{"formula": "ZrGeO4", "sg": "#119", "xc": "PBE0", "calculated band-gap energy [eV]": 5.54}
{"formula": "hexagonal CdSe", "lab value": "band gap 1.74 eV (hexagonal)", "xc": "HSE06", "calculated E_g (direct) [eV]": 1.190}
{"formula": "CaHfNi2C2", "sg": "P-4m2", "case": "-3% biaxial strain in the (001) plane, other dimensions held", "xc": "LDA", "density of electronic states g(E) within roughly 0.2 eV on either side of the Fermi level [states/eV per atom]": 0.378, "E_strained − E_unstrained [meV/atom]": 38.04, "half-trace of the in-plane stress tensor (compression negative) [GPa]": -15.98}
{"formula": "zinc-blende SiGe", "sg": "F-43m", "case": "+1% biaxial strain in the (001) plane", "lab value": "Si0.5Ge0.5 (diamond-type random alloy, Fd-3m): highest zone-centre phonon 490 cm⁻¹ (film, 300 K, Raman scattering)", "xc": "GFN1-xTB (tight binding)", "remark": "without LO-TO splitting", "maximum zone-center phonon frequency (no LO-TO splitting) [1/cm]": 326}
{"formula": "WMoO6", "sg": "P21", "case": "+2.4% biaxial strain in the (001) plane, other dimensions held", "xc": "PBE0@PBE", "calculated E_g (direct) [eV]": 3.401}
{"formula": "Sc3AlN", "sg": "#221", "xc": "PBEsol", "density of electronic states g(E) within roughly 0.2 eV on either side of the Fermi level [states/eV per atom]": 0.435}
{"formula": "Sr2RuSnO6", "sg": "#87", "case": "+1.6% isotropic strain within the (001) plane", "xc": "PBE", "density of electronic states g(E) within roughly 0.2 eV on either side of the Fermi level [states/eV per atom]": 0.424, "spin polarisation of the electronic states near the Fermi level [%]": -99.83, "highest spin magnetic moment among all atomic sites [μ_B]": 1.403}
{"formula": "GeSb2S4", "case": "sheet, uniaxial strain ε_yy = -2.4%, y in-plane and ⊥ shortest lattice vector", "xc": "LDA", "remark": "doubtful: the gap is so narrow that the bands may be crossed or inverted", "calculated band-gap energy [eV]": 0.07}